First-principles data

* HfZr2NbN4 (P-6m2), B substituting for N (next to 3 Nb and 3 Zr), 1 in 16: PBEsol lattice constant a 3.119 Å, lattice constant c 10.85 Å, mean distance from the doped site to its 6 nearest neighbours 2.272 Å, change in volume per atom 1.016 %
* ordered Mg0.4Zn0.6S (Cm), neutral antisite Zn on the Mg sublattice (Zn_Mg) (site 2 of 2), supercell of 30 atoms: PBE+D3 calculated widest gap near the Fermi level 2.600 eV, calculated gap between filled and empty levels 2.600 eV
* AlN: PBE+D3(BJ) calculated band gap 4.2 eV [observed: band gap = 6.28 eV]
* (100)-oriented ordered In0.25Ga0.25Al0.5N surface (I-4), 4.5 Å thick film: r2SCAN mean distance to the nearest neighbour 1.805 Å, distance between the film's outermost nuclei 3.486 Å, shortest distance between two atoms 1.507 Å
* In6PAs3Sb2 (P3m1), Hg substituting for In (site 1 of 6), 4.17% Hg: PBE density of states within about 0.4 eV of the Fermi level 0.477 states/eV per atom
* GaAl4P5 (I-4), (100) surface, 8.6 Å film: MS2 (remark: doubtful: it includes the strain energy of another functional's geometry) surface energy 1.7 J/m²
* CsRbH2 (R-3m), (11-20) surface, 8.6 Å film: RPBE (remark: doubtful: it includes the strain energy of another functional's geometry) surface energy 0.2 J/m²
* TiMo, (010) thin film, slab thickness ca. 12 Å, Miller indices {110} in the underlying cubic lattice, Ta substitution at the outermost Ti positions: PBE work function 4.8 eV
* Cu3Se2 (Cm), neutral Cu vacancy (7-fold site), 30-atom cell, Cu-rich: MACE-MPA-0 (machine-learned potential) defect formation energy 0.5 eV
* monoclinic HfO2: MACE-MPA-0+D3(BJ) (machine-learned potential) volume 12 Å³ per atom [observed: volume = 11.53 Å³/atom (diffraction)]
* (001)-oriented ordered Mg0.6Zn0.4O surface (Immm), 22.5 Å thick film: PBE+D3(BJ) ionization potential 4.3 eV
* (11-20)-oriented ordered Mg0.25Zn0.75O surface (P3m1), 6.5 Å thick film: PET-MAD-S 1.6 (machine-learned potential) surface energy 1.3 J/m²
* (100)-oriented FePd2Ni4 surface (C2/m), 12.7 Å thick film: PBEsol work function 4.8 eV
* delafossite CuRhO2 (R-3m), Pb on the Rh site (Pb_Rh), substituted fraction x = 1/7: LDA calculated gap between filled and empty levels 0.000 eV
* BaAl4 (I4/mmm), Si on the Al site (Si_Al) (4-fold site), 2.08% Si-doped: PBEsol lattice constant a 4.518 Å, lattice constant c 11.20 Å, mean distance from the doped site to its 4 nearest neighbours 2.625 Å, change in volume per atom -0.279 %
* TiFeCo2 (Fm-3m): r2SCAN (remark: doubtful: it includes the strain energy of another functional's geometry) energy of formation -0.3 eV per atom
* chalcopyrite MgSiN2 (I-42d), (110) surface, 8.2 Å film: LDA calculated band gap 2.5 eV [observed: bulk MgSiN2 (wurtzite-type superstructure, orthorhombic, Pna21): band gap = 5.6 eV (powder, X-ray absorption and emission spectroscopy)]
* ordered Sn0.5Ge0.25Si0.25O2 (Pmmm): PBEsol lattice constant a 3.008 Å, lattice constant b 6.415 Å, lattice constant c 6.520 Å, density 6.153 g/cm³, mean distance to the nearest neighbour 1.908 Å, mean distance from Sn to its 6 nearest neighbours 2.012 Å
* InBiGaAlSb4 (I-4): LDA (remark: doubtful: the cell and its end members may not have kept one structure) energy of mixing from In2GaAlSb4 and Bi2GaAlSb4 in the I-42m structure 25.06 meV/atom
* Ti2CoAuGe2 (Pmn21), (100) surface, 3.8 Å film: PBEsol surface energy 1.6 J/m²
* InGa2As3 (I-4m2), (100) surface, 8.3 Å film: rVV10 calculated band gap 0.7 eV
* Ga2NP (P3m1), neutral N vacancy (site 1 of 3), 36-atom cell, from the pure elements: revPBE+D3(BJ) (remark: doubtful: it includes the strain energy of another functional's geometry) defect formation energy 3.2 eV
* Tl2O (R-3m): SevenNet-l3i5+D3(BJ) (machine-learned potential) volume 23 Å³ per atom [observed: volume = 22.51 Å³/atom (diffraction)]
* SrCaPBr, (110) thin film, around 9 Å in thickness, indices relative to the ordered structure's axes, outermost Ca exchanged for Cd: PBEsol work function 4.0 eV